Computed values

N4WZn3 [Pmn21] by HSE06 -> theoretical E_gap 3.87 eV [lab value: band gap 4.0 eV (powder, diffuse reflectance)]
CdCu2SnTe4 [I-42m] by r2SCAN -> net spin moment 0.00 μB/atom
CuInMg2Se4 [Cm] by r²SCAN+rVV10 -> E_form -0.96 eV/atom
NbRuSb half-Heusler by HSE06 -> theoretical E_gap 1.01 eV
BO5PPb [P3121] by r²SCANh, of the electrons alone, at long wavelengths -> n_max − n_min 0.036, refractive index 1.828
BaNiO5Tm2 [Immm], (010) surface by r²SCAN+U -> E_surf 1.18 J m-2
AlCaMg [Imma] by r²SCAN, for the best-conducting or the mean polarisation -> ħω_p of the lowest plasmon (most conductive polarisation or polarisation average) 11.52 eV
CdZnS2 [P-4m2] by TASK -> theoretical difference between the minimum direct gap and the fundamental gap with the TASK functional 0.00 eV